| Compound | Space group | Case | Theory | Remark | Result | observed |
|---|---|---|---|---|---|---|
| Ca₈N₂P₂TeSe | Amm2, no. 38 | - | GGA-PBEsol | - | volume 23 Å³ per atom | - |
| TiNbAl4 | Amm2 | - | GGA-PBEsol | - | bulk modulus 126 GPa | - |
| Al2B6N5P3 | P3m1 | -1.5% biaxial strain in the (0001) plane | HSE | - | computed smallest direct gap 1.860 eV | - |
| TiWC | P31m | - | GGA-PBEsol | without LO-TO splitting | top optical phonon 723 cm⁻¹ | - |
| WC-type RuB | - | (101̄0) in-plane biaxial strain of +2%, no out-of-plane cell relaxation | PET-OMAD-S (machine-learned potential) | - | energy relative to the unstrained cell 17.36 meV/atom; mean in-plane stress, positive in tension 13.60 GPa | - |
| Hg2Zn4S5Se | R3m | +2% biaxial strain in the (0001) plane | TASK | - | computed band gap 1.7 eV | - |
| Ta₃Mo₅ | P4/mmm, no. 123 | - | GGA-PBEsol | - | elastic constant C33 434.9 GPa; elastic constant C44 95.95 GPa; Poisson's ratio (Hill average) 0.311; longitudinal speed of sound in a polycrystal 5.527 km/s; transverse speed of sound in a polycrystal 2.894 km/s; elastic Debye temperature 382.0 K | - |
| ScZn₃GaSe₆ | R3m, no. 160 | - | r2SCAN+D3(BJ) | - | volume 23 Å³ per atom | - |
| MgNbCu₄ | F4̄3m, no. 216 | - | PET-MAD-S 1.6 (machine-learned potential) | - | volume 14 Å³ per atom | - |
| BaNi₂Cd | R3̄m, no. 166 | - | LDA | - | volume 21 Å³ per atom | - |
| Sc3NiPt2 | P-3m1 | - | PET-OMAD-S (machine-learned potential) | - | volume 17 Å³ per atom | - |
| Sc6Bi2SbS3 | C2/m | - | PET-MAD-S 1.6 (machine-learned potential) | - | volume 22 Å³ per atom | - |
| Ta₂WO₈ | Cm, no. 8 | (001) in-plane biaxial strain of +2.25%, no out-of-plane cell relaxation | SevenNet-0 (machine-learned potential) | doubtful | energy relative to the unstrained cell 23.87 meV/atom; mean in-plane stress, positive in tension 11.29 GPa | - |
| LaAlO₃ | P6₃/mmc, no. 194 | - | LDA | - | volume 13 Å³ per atom | LaAlO3 (Pm-3m): volume 11.08 Å³/atom (diffraction) |
| NbC | Cmcm, no. 63 | at the lattice parameters of NbB | PET-OMat-S (machine-learned potential) | - | lowest optical phonon at the zone centre (negative if imaginary) 128.4 cm⁻¹ | - |
| Cu₂InGaTe₄ | I4̄, no. 82 | - | MS0 | - | energy of formation -0.3 eV per atom | - |